Calculated properties

YMn2Ge2C (space group P4/mmm), spins alternating (001) planes by r²SCAN → net magnetic moment 0.0 μB/atom
Cs2Mn6O7 (space group P42/mnm) by PBE+U → net magnetic moment 0.0 μB/atom
MnLaSi₂ (space group Cmcm, #63), biaxially strained by +1% in the (010) plane by GGA-PBE → net magnetic moment 0.5 μB/atom; vs experiment: MnLaSi2 (Cmcm): net moment 0.45 μB/atom (extrapolated to infinite field, at 4.2 K, by magnetic measurements, on a polycrystal)
Nd2O2Se (space group P-3m1) by r²SCAN → net magnetic moment 1.2 μB/atom
half-Heusler MnIrSb, ε_[001] = +1.2%, uniaxial by TPSS → net magnetic moment 1.0 μB/atom; vs experiment: unstrained MnIrSb (C1_b half-Heusler, F-43m): saturation moment per atom 1.27 μB
VTiO₄ (space group Pc, #7), ε_biax = +3% in the (010) plane, all other strains zero by GGA-PBEsol → net magnetic moment 0.2 μB/atom
kagome Sn₆Mn₆Lu (space group P6/mmm, #191), biaxially strained by +1% in the (0001) plane by WC → net magnetic moment 1.0 μB/atom
Co₅Fe₃ (space group Pmm2, #25), ε_biax = +1.6% in the (010) plane, all other strains zero by GGA-PBEsol (remark: doubtful) → net magnetic moment 1.0 μB/atom
spinel mercury chromium sulfide by LDA (VWN) → net magnetic moment 0.9 μB/atom; vs experiment: saturation moment per atom 0.764 μB (spinel)
ZnEuS₂ (space group Pnma, #62) by PBE+U → net magnetic moment 1.8 μB/atom
Cr₃NbC₄ (space group Pmmm, #47) by r²SCAN → net magnetic moment 0.8 μB/atom
Hf2ZrVO8 (space group Cmmm), -1.2% biaxial strain in the (001) plane by r²SCAN → net magnetic moment 0.1 μB/atom
Co₃La₂ (space group Cmce, #64), ε_[100] = +1%, uniaxial by GGA-PBE → net magnetic moment 0.4 μB/atom
Sn₂NiCo₃ (space group Amm2, #38) by GGA-PBE → net magnetic moment 0.4 μB/atom
rubidium hexafluoromanganate(IV) (space group Fm3̄m, #225), ε_biax = +1.6% in the (111) plane, all other strains zero by r²SCAN → net magnetic moment 0.3 μB/atom
RuZrSr₂O₆ (space group I4/m, #87), biaxially strained by +2.4% in the (001) plane by GGA-PBEsol → net magnetic moment 0.2 μB/atom